Computed values

Formula; Symmetry; Functional; Remark; E_f [eV per atom]; measured
Pt2Al3; P-3m1; AM05; -; -0.97; formation enthalpy = -475 kJ/mol (quoted from the de Boer and Pretorius compilations)
CoFe₃Pt₄; C2/m, #12; DFT (PBE); -; -0.21; -
CoRuTaTi; P4mm, #99; DFT (PBEsol); doubtful: it includes the strain energy of another functional's geometry; -0.38; -
ordered Ti₀.₅Zr₀.₅Ge; P6̄m2, #187; DFT (PBE); -; -0.41; -
Al₈Ru₄Y; I4/mmm, #139; PET-OMat-S (machine-learned potential); -; -0.54; -
B₂CErNi₂; I4/mmm, #139; MACE-MPA-0 (machine-learned potential); -; -0.54; -
CoMnP; Pnma, #62; r²SCAN+rVV10; doubtful: it includes the strain energy of another functional's geometry; -0.68; -
Ru2CoNi2Si10; R3m; DFT (PBEsol); -; -0.45; -
Cu₃Zn; Pmmm, #47; MACE-MPA-0 (machine-learned potential); -; -0.05; Cu3Zn (phase not stated): formation enthalpy = -30.1 kJ/mol, or -0.0781 eV/atom (298 K)
ordered AlP₀.₅As₀.₅; R3m, #160; DFT-LDA; -; -0.56; -
Co₂GePd₂Si; P6̄m2, #187; DFT (PBEsol); not the ground state; -0.24; -
ordered Ga₀.₅Sc₀.₅N; P4/mmm, #123; PW91; doubtful: it includes the strain energy of another functional's geometry; -0.91; -